First-principles data

With DFT-PBEsol, we obtain for a neutral Mo vacancy in W7Mo (R-3m) (32-atom cell, Mo-rich) (remark: doubtful) a defect formation energy of 3.2 eV. With DFT-r2SCAN, we obtain for a neutral native Na interstitial in Cs₂NaTlF₆ (Fm-3m) (40-atom supercell) a maximum atomic displacement in the host lattice of 0.468 Å. With PET-OMAD-S (machine-learned potential), we obtain for Sr₆RhSb₂ (P-62m) an elastic stiffness constant C44 of 21.98 GPa, a Voigt-Reuss-Hill Poisson ratio ν_VRH of 0.255, a polycrystalline longitudinal sound velocity of 3.424 km s⁻¹, a transverse elastic wave velocity in the polycrystal of 1.964 km s⁻¹ and an elastic Debye temperature θ_D of 201.6 K. Calculations on a neutral Zn-on-Cu antisite in Ca3Cu2Zn2Sb4 (P-3m1) (44-atom cell) with DFT-PBEsol yield a density of states within about 0.4 eV of the Fermi energy of 0.213 states/eV per atom. With mTASK, we obtain for the (100) surface plane of BaPd₂Sn₂ (P4/nmm) (9.5 Å thick film) a density of states within about 0.2 eV of the Fermi energy of 0.495 states/eV per atom. With SOGGA, we obtain for the (11-20) surface plane of LaRu (P6₃/mmc) (7.3 Å thick film) (remark: doubtful: it includes the strain energy of another functional's geometry) a specific surface energy of 1.3 J/m^2. With N12, we obtain for neutral interstitial N in Co₂Sb₃ (R-3c) (30-atom supercell, Co-rich conditions) (remark: doubtful: it includes the strain energy of another functional's geometry) a defect formation energy of 1.6 eV. Calculations on the (100) surface plane of Si₄C₃Ge (Pmn2₁) (8.0 Å thick film) with DFT-HSE06 yield an ionization potential (IP) of 5.2 eV. Experiment gives bulk AuSn (B8_1, P63/mmc) a band gap of 0 eV (a metal, no gap). Calculations on the (100) surface of AuSn (Pnma) (17.3 Å film) with DFT-HSE06 yield a calculated electronic band gap of 0.0 eV. With SG4, we obtain for a substitutional Al impurity at the Ge site in MgPt₇Ge₂Bi₂ (Fmmm) (site fraction 1/4) (remark: doubtful: it includes the strain energy of another functional's geometry) a substitutional energy of 0.1 eV. With r2SCAN+rVV10, we obtain for V₁₀Mn (C2/m) a density of states within about 0.4 eV of the Fermi energy of 1.352 states/eV per atom. Calculations on TaV5W6 (Immm) with DFT-PBEsol yield a minimum optical phonon frequency ω_min at the Γ point (imaginary modes negative) of 119.5 1/cm. With r2SCAN+D3(BJ)-ATM, we obtain for Sn₃Ge₄ (R-3m) a density of states within about 0.4 eV of the Fermi energy of 0.042 states/eV per atom. With rev-vdW-DF2, we obtain for AlSe (P63mc) an atomic volume of 25 Å³/atom. With DFT-PBEsol, we obtain for a (110) film of CeC2 (about 10 Å thick, with Ca for the outermost Ce) an average nearest-neighbor distance of 1.686 Å, a vertical height h between the lowest and highest atoms of 8.075 Å and a first-neighbor distance from a substitutional site to the film's host atoms of 2.496 Å. Calculations on a substitutional In impurity at the Si site in CdSnSiO₅ (C2/c) (site fraction 1/4) with LAK yield a total spin moment per cell of 1 μ_B and a max. atomic spin moment m_s of 0.246 μ_B. Calculations on LiNbO3-type ZnSnO₃ with DFT-r2SCAN yield a polycrystalline shear modulus in the Voigt-Reuss-Hill approximation of 84.24 GPa, a modulus of elasticity (Hill average) of 220.9 GPa, an elastic stiffness constant C11 of 335.2 GPa, an elastic stiffness constant C12 of 156.7 GPa, an elastic stiffness constant C13 of 128.3 GPa and an elastic stiffness constant C33 of 272.3 GPa. Calculations on a neutral Pt vacancy in Pt₂CuAl (I4/mmm) (32-atom supercell) with DFT-r2SCAN yield an average outward breathing displacement of the defect's nearest neighbours of -0.052 Å and a maximum atomic displacement in the host lattice of 0.096 Å. Calculations on Cd2Hg2ZnSe5 (I-4m2) with DFT-HSE06 yield a calculated lowest direct band-gap energy E_dir of 0.746 eV. With DFT-r2SCAN, we obtain for Zr2InAl (I-4m2) a length of lattice vector a of 4.168 Å and a c-axis length of 9.716 Å. Calculations on a substitutional Sb impurity at the Bi site in Mg₂InBi (P4/mmm) (site fraction 1/8) with DFT (LDA) (remark: doubtful: it includes the strain energy of another functional's geometry) yield a substitutional energy of -0.2 eV. Experiment gives Rh2CoSb (I4/mmm) an ordered moment of 1.95 μB (single crystal, for Co, 25 K, XMCD sum rules). With DFT-r2SCAN, we obtain for Rh2CoSb (I4/mmm) a density of states within about 0.4 eV of the Fermi energy of 0.357 states/eV per atom, a spin polarisation in the vicinity of the Fermi level of -5.41 % and a max. atomic spin moment m_s of 1.978 μ_B. With SOGGA, we obtain for a substitutional Ta impurity at the Hf site in Hf₂Zr₃TiN₆ (C2/m) (site fraction 1/6) (remark: doubtful: it includes the strain energy of another functional's geometry) a substitutional energy of 1.6 eV. With rev-vdW-DF2, we obtain for a substitutional Cd impurity at the Al site (7-fold site) in LaAl₃Ge₂ (P6₃/mmc) (site fraction 1/18) (remark: doubtful: it includes the strain energy of another functional's geometry) a substitutional energy of 0.4 eV.